First-principles data

ordered InP0.75As0.25 (space group I-42m) | GFN1-xTB (tight binding) | volume: 27 Å³/atom
InSbSe3 (space group R3m) | PBEsol+D3 | volume: 25 Å³/atom
CuZr2 (space group I4/mmm) | EAM (force field) (remark: doubtful: it relaxed to a cell whose proportions differ from the given one's by over 8%) | volume: 18 Å³/atom; vs experiment: volume 19.33 Å³/atom (diffraction)
ordered CuAl0.5Ga0.5O2 (space group P-3m1) | r2SCAN | volume: 10 Å³/atom
GeGa2Te4 (space group R3m) | LDA | volume: 26 Å³/atom
TaZrCN (space group R3m) | PBEsol | volume: 11 Å³/atom
t-BaSnF4, uniaxial strain ε = +1% along [110] | PET-OMat-S+D3(BJ) (machine-learned potential) | volume: 17 Å³/atom
SnSi15 (space group Amm2) | GFN1-xTB (tight binding) | volume: 22 Å³/atom